crystal & symmetry & theory & volume [Å³ per atom] & experimental value \\
\hline
RbScO2 & P63/mmc & DFT-r2SCAN & 14.6 & volume = 14.63 Å³/atom (diffraction) \\
tetragonal Ba3Sc10Ru8 & No. 123 & DFT-r2SCAN & 25.8 & - \\
monoclinic TlIn18Sb5S36 & No. 6 & HSEsol & 24.1 & - \\
orthorhombic NaBa3Ge4 & No. 59 & DFT-r2SCAN & 31.4 & - \\